Compound  Symmetry  Case  experiment  Theory  Remark  Result
chalcopyrite BCuS₂  -  -  -  DFT (PBEsol)  -  highest Γ-point phonon frequency of the simulation cell 658.1 cm-1
AgBaPdSr  Amm2  -  -  DFT (PBEsol)  -  DOS within ~0.2 eV of E_F 0.506 states/eV per atom; Fermi velocity averaged over the Fermi surface 4.851 10⁵ m/s; isotropic shear modulus μ (Hill approximation) 16.06 GPa; E_Hill 41.51 GPa; orientationally averaged unscreened plasma frequency 3.595 eV; direction-averaged ρλ 22.15 10⁻¹⁶ Ω m²
MgPb₄S₅  Immm  -  -  DFT (PBEsol)  -  lowest optical-branch frequency at the BZ center (negative for an imaginary mode) -91.65 cm-1
ZrSe₂ (zirconium(IV) selenide)  R3̄m  1 GPa  -  r2SCAN+D3(BJ)  -  ΔV/V_0 -3.047 %
Li₇O₆Ta  R3  uniaxial strain ∥ [0001]: +1.2%  -  DFT (r2SCAN)  -  lattice parameter a 5.498 Å; unit-cell parameter c 14.75 Å; volumetric mass density 4.200 g/cm^3; nearest-neighbor distance averaged over all atoms 1.916 Å; distance from oxygen to the closest atom in its first coordination shell 1.856 Å; distance from O to its farthest first-shell neighbor 2.074 Å
InPd  P6/mmm  -  -  HSEsol  -  DOS within ~0.2 eV of E_F 0.348 states/eV per atom
Cu₂MgSc  P6₃/mmc  -  -  DFT (r2SCAN)  -  DOS within ~0.2 eV of E_F 0.699 states/eV per atom; isotropic shear modulus μ (Hill approximation) 34.33 GPa; E_Hill 90.97 GPa; elastic stiffness c11 131.5 GPa; elastic stiffness c12 65.35 GPa; elastic stiffness c13 57.94 GPa
body-centered cubic niobium metal  -  uniaxial strain ∥ [001]: -0.75%  unstrained Nb (Im-3m): plasma energy 7.21 eV (from infrared Drude fit, optical), product of resistivity and mean free path 3.7 10⁻¹⁶ Ω m² (the empirical constant of Goodman and Kuhn)  BLYP  -  DOS within ~0.2 eV of E_F 1.687 states/eV per atom; Fermi velocity averaged over the Fermi surface 5.138 10⁵ m/s; orientationally averaged unscreened plasma frequency 8.877 eV; Drude ħω_p (ab-plane component) 8.850 eV; Drude plasma energy ħω_p along the c axis 8.933 eV; direction-averaged ρλ 4.008 10⁻¹⁶ Ω m²
AlH₅K₂  P4/mmm  -  -  DFT (PBEsol)  -  formation energy per atom -0.26 eV atom⁻¹
Ge₂TaW₂Zr  P4mm  -  -  hybrid DFT (HSE06)  without LO-TO splitting  top zone-centre optical mode 270 cm-1
C₃Ta₅V  P3m1  -  -  r2SCAN+D3(BJ)-ATM  -  computed energy gap 0.00 eV
TiCo2Si  Fm-3m  -  saturation moment per atom 0.49 μB (L2_1)  DFT (PBEsol)  -  magnetic moment per atom 0.49 μB/atom
cubic perovskite strontium metasilicate  -  uniaxial strain ∥ [110]: +3%  -  DFT (r2SCAN)  -  computed energy gap 3.33 eV
Sn2GeSi  Pmm2  -  -  SevenNet-0 (machine-learned potential)  doubtful: it relaxed to a cell whose proportions differ from the given one's by over 8%  θ_D from the mean sound velocity 179.7 K
pyrite-type silicon dioxide  Pa3̄  -  SiO2 (P3121): volume 12.62 Å³/atom (diffraction)  DFT (LDA)  -  V/N 7.2 Å3/atom
Al₃As₅B₂  R3m  -  -  PET-MAD-S 1.6 (machine-learned potential)  doubtful: the k-mesh, or the interpolation on it, may be too coarse  κ_L along the c axis at 300 K 37.88 W/m-K
chalcopyrite ZGP  I4̄2d  -1% isotropic strain within the (001) plane  unstrained ZnGeP2 (chalcopyrite, I-42d): electronic permittivity 10.07, refractive index 3.09  DFT (PBEsol)  -  lowest optical-branch frequency at the BZ center (negative for an imaginary mode) 92.38 cm-1; average electronic part of the relative permittivity 12.25; polarization-averaged long-wavelength refractive index 3.500
As₂CrHf  P3̄m1  -  -  DFT (r2SCAN)  -  magnetic moment per atom 0.00 μB/atom
AsMo₃P₂  R32  -  -  LAK  -  DOS within ~0.4 eV of E_F 0.396 states/eV per atom
Ag₂Co₃Ru₃  P3m1  lattice parameters set to Co₃Ag₂Cu₃ values  -  PET-OMat-S (machine-learned potential)  without LO-TO splitting  top zone-centre optical mode 290 cm-1
AsIn₄NPSb  Cm  -  -  r2SCAN+D4  doubtful: it includes the strain energy of another functional's geometry  formation energy per atom -0.15 eV atom⁻¹
Cu₂LaLuO₂Se₂  P4mm  -  -  r2SCAN+D4  -  computed energy gap 1.53 eV
BaP₂SrZn  Cmc2₁  -  -  hybrid DFT (HSE06)  without LO-TO splitting  top zone-centre optical mode 276 cm-1
C₂GeMg₃N₆  C2/m  -  -  DFT (PBEsol)  -  V/N 11.6 Å3/atom
CaMgAuAl  Cmc21  -  -  PET-OMat-S (machine-learned potential)  without LO-TO splitting  top zone-centre optical mode 270 cm-1
Cu3Au-type Ni₃Pt  -  -2% isotropic strain within the (110) plane  -  DFT (LDA)  doubtful  V/N 11.1 Å3/atom
In₂MgSr₃  P4/mmm  -  -  hybrid DFT (HSE06)  -  formation energy per atom -0.33 eV atom⁻¹
C₆H₄ClNO₂  P1  3 GPa  -  HSE06+D3(BJ)  -  computed energy gap 3.98 eV
Ag₂La₂PSb  P6̄m2  -  -  hybrid DFT (HSE06)  -  DOS within ~0.2 eV of E_F 0.744 states/eV per atom
CaCdO₆Sr₄  C2/m  -  -  AM05  -  electron effective mass m* 0.38 m0
AlCuNiTa  F4̄3m  -  -  WC  -  elastic stiffness c44 99.42 GPa; ν_H 0.359; longitudinal acoustic velocity (polycrystalline average) 5.196 km/s; aggregate shear-wave velocity V_S 2.438 km/s; θ_D from the mean sound velocity 344.2 K
BN  P-6m2  -4.5% uniaxial strain along [1-100], other dimensions held  -  r2SCAN+rVV10  -  lowest optical-branch frequency at the BZ center (negative for an imaginary mode) 44.47 cm-1